Compound	Space group	Case	Theory	Remark	Result	measured
TiSn2O6	P-31m	-	RPA@r²SCAN	-	formation enthalpy -2.2 eV atom⁻¹	-
Au3TaSe2Te2	Cmm2	-	GGA-PBEsol	-	volume 28 A^3/atom	-
Pb3S2Br2	C2/m	-	mBEEF	-	conduction-band effective mass 0.38 m_e	-
cubic HfFe$_4$Au	F-43m	-	HISS	-	theoretical bandgap 0.0 eV	-
monoclinic MgRuO$_4$F	C2/m	-	SevenNet-l3i5 (machine-learned potential)	-	formation enthalpy -1.5 eV atom⁻¹	-
tetragonal CuAl$_5$	P4/mmm	-	r²SCAN	-	phonon-limited in-plane resistivity ρ$_{ab}$ at 300 K 3.805 μΩ cm; c-axis resistivity due to electron-phonon scattering at 300 K 5.352 μΩ cm; dimensionless electron–phonon coupling λ$_{el}$-ph 0.382; 300 K electron mean free path 16.79 nm	-
Na2NiZnO4	P2/m	-2.4% uniaxial strain along [100]	AM05	-	theoretical bandgap 0.0 eV	-
VRuPtAu	Pmmm	-	MACE-MPA-0 (machine-learned potential)	-	formation enthalpy -0.1 eV atom⁻¹	-
orthorhombic YPdHgGe$_2$	F222	-	GGA-PBEsol	-	volume 19 A^3/atom	-
tetragonal ordered Hf$_{1.5}$Ti$_{1.5}$Fe$_2$Ni	I4/mmm	-	r²SCAN	-	density ρ 9.942 g/cm3; mean nearest-neighbour distance 2.624 Å; lattice constant a 4.286 Å; unit-cell edge length c 18.55 Å; average distance from Hf to its 8 nearest neighbors 2.642 Å; average distance from Ti to its 8 nearest neighbors 2.643 Å	-
rhombohedral zirconium(IV) sulfide (ZrS$_2$)	R-3m	-	GW (G0W0@r²SCAN)	-	theoretical bandgap 1.9 eV	ZrS2 (1T, P-3m1): band gap 1.7 eV
monoclinic TiRhCu	C2/c	under biaxial strain of +3% in the (010) plane	GGA-PBEsol	-	volume 14 A^3/atom	-
tetragonal Co$_2$PdPt$_5$	I4/mmm	+2.4% strain along the [001] axis, no transverse cell relaxation	HISS	-	theoretical bandgap 0.0 eV	-
ScIr2Al3	P6/mmm	-	LDA	-	formation enthalpy -0.7 eV atom⁻¹	-
tetragonal Ti$_4$C$_3$N	P4/mmm	-	GGA-PBEsol	-	ν (Hill average) 0.205; v$_L$ (polycrystal) 10.32 km s⁻¹; speed of sound (shear waves, polycrystal) 6.283 km s⁻¹; Debye temperature from elastic constants 967.7 K	-
cubic RbKHgTe	F-43m	-	r²SCAN	-	orientationally averaged effective hole mass (harmonic average) 0.663 m_e	-
trigonal In$_2$AgSn$_2$	P-3m1	-	r²SCAN	-	product of resistivity and electron mean free path along the c direction 11.12 10⁻¹⁶ Ω m²	-
trigonal ordered Hf$_{0.5}$Ti$_{0.5}$S$_{0.25}$Se$_{1.75}$	P3m1	-	rVV10	-	incompressibility 37 GPa	-
hexagonal ordered Sc$_2$In$_{0.5}$Ga$_{0.5}$N	P-6m2	-	optB86b-vdW	-	volume 16 A^3/atom	-
monoclinic MgBe$_2$SeS$_2$	Cc	-	HSE06	-	softest optical mode frequency at q = 0 (negative if unstable) 94.78 1/cm	-
rhombohedral magnesium telluride (MgTe)	R-3m	-	PBEsol on HSE06 bands + spin-orbit coupling	-	isotropically averaged electron mobility μ$_e$ at 300 K 104.4 cm²/(V s); ab-plane electron mobility μ$_e$ at T = 300 K 122.0 cm²/(V s); 300 K electron mobility along the crystallographic c-axis 69.30 cm²/(V s); 300 K hole mobility μ$_p$, avg. over crystal directions 70.85 cm²/(V s); basal-plane hole mobility at 300 K 38.44 cm²/(V s); hole mobility along the c axis at 300 K 135.7 cm²/(V s)	-
cubic PtAlSn	F-43m	-	OFR2	-	volume 19 A^3/atom	-
Ca2AuAl7	P-4m2	-	GGA-PBEsol	without LO-TO splitting	highest optical phonon frequency at Γ 403 1/cm	-
GeS2	Fdd2	+3% shear strain between [001] and [010]	GGA-PBEsol	-	strain energy per atom 0.434 meV per atom; shear stress τ 0.166 GPa	-